HSE06+D3 predicts that C5H13Cl3N2Zn (space group P21) (at 8 GPa) has a mean atomic volume of 8 Å³ per atom. Experimentally, C5H13Cl3N2Zn (P21) at ambient pressure has a volume of 11.21 Å³/atom (293 K, diffraction).

DFT (LDA) gives AgLiWO4 (space group I-4) (on the lattice of NaLiWO4) a calculated VBM–CBM gap of 2.4 eV.

WC gives Zr2WGe6 (space group C222) a D(E) averaged from about 0.2 eV below to about 0.2 eV above EF of 0.273 states/eV per atom.

rev-vdW-DF2 predicts that TaNb₅C₃Se₆ (space group Cm, #8) has a D(E) averaged from about 0.4 eV below to about 0.4 eV above EF of 0.251 states/eV per atom.

DFT (PBEsol) predicts that SrSnSb2O8 (space group C2/m) has a calculated VBM–CBM gap of 1.4 eV.

DFT (LDA) predicts that ScSiSe₃ (space group P-31m, #162) has an E_f of -1.0 eV atom⁻¹.

DFT (r2SCAN) predicts that Mn₂Ga₅ (space group P4/mbm, #127) (-4.5% biaxial strain parallel to (001), zero out-of-plane strain) has a D(E) averaged from about 0.4 eV below to about 0.4 eV above EF of 0.312 states/eV per atom, an electron spin polarization in an energy window around EF of 11.75 %, a maximum spin magnetic moment on a single atom of 2.698 μ_B, an energy relative to the unstrained structure of 54.17 meV atom⁻¹ and a half-trace of the in-plane stress tensor (compression negative) of -14.93 GPa. Experiment gives unstrained Mn2Ga5 (P4/mbm) an ordered moment of 1.777 μB (for Mn, neutron diffraction).

SCAN predicts that KInS₂ (space group C2, #5) has a harmonic mean of the directional hole effective masses of 0.929 m₀.

DFT (r2SCAN) predicts that Fe₂WCSn (space group P4/mmm, #123) (at the lattice parameters of Fe₂CrCSn) has a D(E) averaged from about 0.2 eV below to about 0.2 eV above EF of 0.511 states/eV per atom, an electron spin polarization in an energy window around EF of -60.07 %, a shear modulus (VRH average) of 123.8 GPa, a Hill Young's modulus EH of 319.5 GPa, a stiffness matrix element C11 of 417.1 GPa and a stiffness matrix element C12 of 187.3 GPa.

PBE0 predicts that cubic BN (+2% biaxial strain parallel to (111), zero out-of-plane strain) has a calculated VBM–CBM gap of 6.5 eV. Experiment gives unstrained BN (zinc blende, F-43m) a band gap of 6.2 eV (soft x-ray emission spectroscopy).

DFT (PBEsol) gives Fe5SbAs3 (space group Imm2) (+4.5% shear strain between [001] and [100]) an average nearest-neighbor distance of 2.375 angstrom, a minimum first-shell coordination distance d_min of Sb of 2.491 angstrom and a longest Sb–neighbour distance in the first coordination sphere of 2.611 angstrom.

DFT (PBEsol) predicts that FeV2InN (space group P4/mmm) (on the lattice of FeCo2InN) has a transverse sound velocity vt of the polycrystalline aggregate of 3.894 km/s and a ΘD (elastic) of 584.0 K.

SevenNet-l3i5 (machine-learned potential) predicts that CuCo₄Ni₃ (space group C2/m, #12) has a bulk modulus K of 217 GPa.

G0W0+BSE predicts that SiC₂N₄ (space group Pn-3m, #224) (ε_biax = +3.6% in the (111) plane) (remark: doubtful: the result may have an error that comes from the set-up or the analysis) has an E_opt (first bright exciton) of 5.464 eV, a photon energy at which the absorption coefficient reaches 10 μm⁻¹ of 5.397 eV, a reflectivity R(λ = 589 nm) of 5.863 % and a refractive index at 589 nm of 1.639.

DFT (PBEsol) gives RuAl₃ (space group P6₃/mmc, #194) a reflectivity R(λ = 589 nm) of 35.92 %, a refractive index at 589 nm of 3.317, an optical extinction coefficient at a wavelength of 589 nm of 1.438, a refractive index at 193 nm of 1.493 and an optical extinction coefficient at a wavelength of 193 nm of 3.186.

PET-OMat-S (machine-learned potential) gives NbPt₈ (space group I4/mmm, #139) (remark: without LO-TO splitting) a maximum zone-center phonon frequency (no LO-TO splitting) of 188 1/cm.